formula, space group, system, functional, remark, result, experimental value
AlB2-type manganese diboride, -, -, r²SCANh, in its own antiferromagnetic order, net magnetization 0.00 μ_B/atom, "saturation moment per atom 0.0833 μB (AlB2 type, bulk magnetic measurements)"
triclinic Al4 B14 Ba6 O33, P-1, -, BLYP, -, enthalpy of formation -2.90 eV per atom, -
cubic Al20 La1 Ti2, Fd-3m, -, r²SCAN0, -, TD 642 K, -
cryolite-type potassium hexafluoroyttrate, P21/c, -, "r²SCAN, harmonic", -, maximum phonon frequency at Γ with the non-analytical term correction 470 cm⁻¹, -
Na3WO4Cl, P4/nmm, on the r2SCAN structure, evGW0, -, computed Eg 8.09 eV, -
Heusler Ni2MnSn, -, -, vdW-DF-cx, -, enthalpy of formation -0.17 eV per atom, "formation enthalpy -0.3078 eV/atom (298 K, direct reaction calorimetry)"
orthorhombic perovskite lanthanum gallium oxide, -, -, BLYP, -, volume 12.7 Å³ per atom, volume 11.74 Å³/atom (diffraction)
TmZn, Pm-3m, -, r²SCAN0, -, G_iso 46.8 GPa; E_iso 116 GPa; ν_iso 0.235; elastic modulus C11 111 GPa; elastic modulus C12 53.5 GPa; elastic modulus C13 53.5 GPa, "shear modulus 38.1 GPa (single crystal, 300 K, Hill average of measured single-crystal elastic constants), Young's modulus 97 GPa (single crystal, 300 K, Hill average of measured single-crystal elastic constants), Poisson's ratio 0.27 (single crystal, 300 K, Hill average of measured single-crystal elastic constants), C11 103 GPa (300 K), C12 55.2 GPa (at 300 K)"
wurtzite gallium mononitride, -, -, AM05, -, volume 11.4 Å³ per atom, volume 11.52 Å³/atom (diffraction)
rock-salt AgBr, Fm-3m, -, vdW-DF-cx, -, volume 23.2 Å³ per atom, volume 24.04 Å³/atom (diffraction)
L12 ScAl3, Pm-3m, -, PBE+D3, -, enthalpy of formation -0.48 eV per atom, "formation enthalpy -174 kJ/mol (L12 ordered cubic, 300 K)"
CoPt3, Pm-3m, -, PBE0, -, net magnetization 0.85 μ_B/atom, saturation moment per atom 0.7 μB